With DFT-PBE, we obtain for NiPt3Si4 (space group Pm) a volume of 14.6 Å³/atom.
With SevenNet-l3i5 (machine-learned potential), we obtain for orthorhombic Ba$_{3}$O$_{9}$Ru$_{2}$Sn (space group Cmmm) a lowest optical phonon at the zone centre (negative if imaginary) of 81.28 cm⁻¹.
Calculations on 8H-zinc sulfide (space group P6$_{3}$mc) (-1.5% uniaxial strain along [0001]) with DFT-PBE yield an energy relative to the unstrained cell of 1.831 meV/atom and a uniaxial stress, positive in tension of -1.727 GPa.
With DFT-r2SCAN, we obtain for cubic ruthenium diselenide (space group Pa$\bar{3}$) (at 6 GPa) a volume of 17.1 Å³/atom. Experiment gives RuSe2 (Pa-3) at ambient pressure a volume of 17.42 Å³/atom (diffraction).
With DFT-PBE, we obtain for trigonal AlAs$_{3}$In$_{2}$ (space group P3m1) an energy of formation of -0.31 eV/atom.
With PBE+D3(BJ), we obtain for trigonal S$_{5}$SeSn$_{3}$ (space group P3m1) a mean electron mass of 0.37 m_e.
Calculations on rhombohedral GaInO$_{3}$ (space group R$\bar{3}$c) with DFT-r2SCAN yield a density of 7.202 g/cm³, a mean distance to the nearest neighbour of 1.994 Å, a lattice constant a of 5.311 Å, a lattice constant c of 13.17 Å and a mean distance from the Ga site to its 6 nearest neighbours of 1.978 Å.
With DFT-PBEsol, we obtain for tetragonal Ba$_{2}$FeO$_{6}$Te (space group I4/mmm) a density of states within about 0.4 eV of the Fermi level of 0.218 states/eV per atom, a spin polarisation near the Fermi level of -85.85 % and a largest spin moment on one atom of 3.652 μB.
Calculations on CuIn2SnO6 (space group P-6m2) (+1% biaxial strain in the (0001) plane, other dimensions held) with DFT-r2SCAN yield a mean distance to the nearest neighbour of 2.023 Å, a shortest distance from O to its first shell of neighbours of 1.929 Å and a longest distance from O to its first shell of neighbours of 2.063 Å.
With DFT (LDA), we obtain for ScAlO3 (space group Pm-3m) an energy of formation of -3.31 eV/atom.
Calculations on tetragonal Mn$_{3}$NPt (space group P$\bar{4}$m2) with PET-OMat-S (machine-learned potential) (remark: doubtful) yield a volume of 12.6 Å³/atom. In the lab, Mn3NPt (Pm-3m) shows a volume of 12.53 Å³/atom (diffraction).
Calculations on TiTaAl6 (space group Cmmm) with EAM (force field) yield a lowest optical phonon at the zone centre (negative if imaginary) of -52.77 cm⁻¹.